At the DFT-PBE level, siderite (iron carbonate) (No. 167) shows a density ρ of 3.876 g/cm³, an average nearest-neighbor distance ⟨d_NN⟩ of 1.469 angstrom, a lattice parameter along the a axis of 4.740 angstrom, a c of 15.30 angstrom and a mean distance between the iron site and the 6 closest atoms of 2.157 angstrom. When FeCO3 (R-3c) is measured, the density is 3.9436 g/cm³ (calcite type (siderite), 299 K, X-ray diffraction) and a = 4.688, c = 15.372 Å (calcite structure, hexagonal setting, powder X-ray diffraction). According to DFT-PBE, cubic ScSi3 (No. 221) has a density ρ of 3.440 g/cm³, an average nearest-neighbor distance ⟨d_NN⟩ of 2.804 angstrom, a lattice parameter along the a axis of 3.966 angstrom and a mean distance between the silicon site and the 12 closest atoms of 2.804 angstrom. According to DFT-PBE, tetragonal La2NiAl8 (No. 123) (under +3.38% shear between [001] and [110]) has a DOS near E_F (about ±0.4 eV) of 0.399 states/eV per atom, a strain energy of 3.125 meV per atom and a stress in shear of 1.482 GPa. At the PET-OMat-S (machine-learned potential) level, tetragonal Fe5Co2PtNi2 (No. 99) shows a cell volume per atom of 11.9 Å³/atom. According to DFT-PBE, rhombohedral Hf4ZrCN4 (No. 160) (under uniaxial strain of +1.2% in the [1-100] direction) has a cell volume per atom of 12.0 Å³/atom. According to LDA (VWN), hexagonal Cr3C2N (No. 189) (-0.8% isotropic strain within the (0001) plane) (remark: doubtful) has a calculated E_g of 0.00 eV. According to PBE+D3(BJ), tetragonal Au4SbAs (No. 99) (cell parameters taken from Cu4SbAs) has a DOS near E_F (about ±0.2 eV) of 0.313 states/eV per atom. According to PET-MAD-S 1.6 (machine-learned potential), hexagonal Cs3IBr2 (No. 187) has a lowest optical-branch frequency at the BZ center (negative for an imaginary mode) of 31.71 cm^-1. According to DFT-PBE, rhombohedral TaSiC2 (No. 160) has a lowest optical-branch frequency at the BZ center (negative for an imaginary mode) of 141.3 cm^-1. At the DFT (r2SCAN) level, Al4NPAs2 (Cm) (+3% biaxial strain in the (001) plane) shows a strain energy of 15.87 meV per atom and an average in-plane normal stress (+ tensile, − compressive) of 4.481 GPa. According to Tersoff (force field), rhombohedral Ge9Si (No. 160) (remark: without LO-TO splitting) has a highest-frequency Γ mode without LO–TO splitting of 424 cm^-1. At the LAK level, cubic manganese disulfide (No. 205) (under uniaxial strain of -2.25% in the [111] direction) shows a calculated E_g of 0.00 eV.